{"formula": "Ti3NiSi4", "sg": "Pm", "case": "+0.75% uniaxial strain along [001]", "xc": "LDA", "volume [Å³ per atom]": 13.5}
{"formula": "bulk Janus 3R-MoSSe", "xc": "HSE06@PBE", "calculated band-gap energy [eV]": 1.11, "experiment": "MoSSe (P3m1): band gap 1.96 eV (film, 1 layer, 13 K, scanning tunnelling spectroscopy)"}
{"formula": "AuSiAs", "sg": "F-43m", "xc": "LDA", "electronic DOS in a window of about ±0.2 eV centered on the Fermi energy [states/eV per atom]": 0.292}
{"formula": "GeO2", "sg": "No. 205", "case": "under 3 GPa", "xc": "PBEsol", "cell length a [Å]": 4.694, "mass density [g cm⁻³]": 6.718, "average nearest-neighbour interatomic distance [Å]": 1.918, "mean Ge-site bond distance (CN = 6) [Å]": 1.918, "experiment": "GeO2 (tetragonal, P42/mnm) at ambient pressure: density 6.24 g/cm³"}
{"formula": "alpha′-CoFe", "xc": "PBE", "DOS(EF) [states/eV per atom]": 0.734, "average Fermi velocity [10⁵ m/s]": 3.410, "spin polarisation of the electronic states near the Fermi level [%]": -60.78, "maximum site-projected spin moment [μB]": 2.809, "energy per atom referenced to the Imma structure [meV per atom]": -24.13, "experiment": "ordered moment 3.05 μB (ordered CsCl type, for Fe, approximate)"}
{"formula": "Pt2CuPb", "sg": "Fm-3m", "xc": "PET-MAD-S 1.6 (machine-learned potential)", "volume [Å³ per atom]": 16.5}
{"formula": "VO2", "sg": "P21/c", "xc": "PBE", "mean V-site bond distance (CN = 7) [Å]": 2.004}
{"formula": "Mg2O8Ta2V", "sg": "No. 15", "xc": "PBE+U", "net magnetization [μB per atom]": 0.00}
{"formula": "GeZrO4", "sg": "P-4m2", "xc": "LDA+U", "average electron effective mass [mₑ]": 0.27}
{"formula": "In2GaAlSb4", "sg": "P3m1", "xc": "r²SCAN", "calculated band-gap energy [eV]": 0.00}
{"formula": "GeO4Se", "sg": "No. 10", "case": "under 7.5 GPa", "xc": "PBEsol", "cell length a [Å]": 4.574, "b lattice parameter [Å]": 2.968, "cell length c [Å]": 4.541, "mass density [g cm⁻³]": 5.808, "average nearest-neighbour interatomic distance [Å]": 1.912, "mean Ge-site bond distance (CN = 6) [Å]": 1.901}
{"formula": "B2CrIr2V", "sg": "No. 189", "xc": "PBE", "cell length a [Å]": 8.894, "cell length c [Å]": 2.854}